Simulation summary

compound  symmetry  system  expt.  functional  remark  result
ZnCdSeTe  P3m1  -  -  GGA-PBEsol  doubtful: the gap is so narrow that the bands may be crossed or inverted  calculated band-gap energy 0.11 eV
BaTiGe  P4/nmm  biaxial ε∥ = -0.8%, (001) plane  -  GGA-PBE  -  N(E) within ~0.2 eV of EF 1.417 states/eV per atom; strain energy 1.043 meV per atom; mean in-plane stress (negative in compression) -0.568 GPa
cubic barium bismuthate  Fm-3m  -  volume 16.90 Å³/atom (diffraction)  GGA-PBEsol  -  average volume per atom 16.6 Å3/atom
Ru2FePb  Fm-3m  -  -  r2SCAN meta-GGA  doubtful  N(E) within ~0.2 eV of EF 0.489 states/eV per atom; spin polarisation near the Fermi level -1.51 %